- HfTiCrIr in I4/mmm: GGA-PBEsol atomic volume 15.2 Å3/atom
- Y2SeSTe in Imm2: MS0 atomic volume 31.6 Å3/atom
- NpCuPO in P4/nmm: GGA-PBEsol atomic volume 13.9 Å3/atom [observed: volume 14.57 Å³/atom (100 K, diffraction)]
- Zr3Pt4Si4 in Immm: PET-OMat-S (machine-learned potential) atomic volume 16.4 Å3/atom
- Ti2MoWGe4Si4 in C222: GGA-PBEsol atomic volume 14.3 Å3/atom
- La2Rh2Pd in Immm: GGA-PBEsol atomic volume 20.9 Å3/atom
- LaPd5Ge2 in C2/m: GGA-PBEsol atomic volume 17.2 Å3/atom
- Zn4STeSe2 in Pm: Stillinger-Weber (force field) atomic volume 23.6 Å3/atom
- Al3N2As in Cmc21: r²SCAN atomic volume 13.4 Å3/atom
- CaAg2In in Fm-3m: PET-OMAD-S (machine-learned potential) atomic volume 20.7 Å3/atom
- Nb3VO10 in Pm: r2SCAN+D3(BJ) atomic volume 13.5 Å3/atom
- Lu4Te3S2O2 in C2: MACE-MPA-0 (machine-learned potential) atomic volume 23.7 Å3/atom
- HfSe2I2 in P-1: HSE06+D3 atomic volume 32.7 Å3/atom
- YBi2ScO6 in P1: SevenNet-0 (machine-learned potential) atomic volume 15.5 Å3/atom
- K2LaO6At in Fm-3m: r²SCAN atomic volume 16.3 Å3/atom
- Al2Nb2C3 in C2/m: r²SCAN atomic volume 11.7 Å3/atom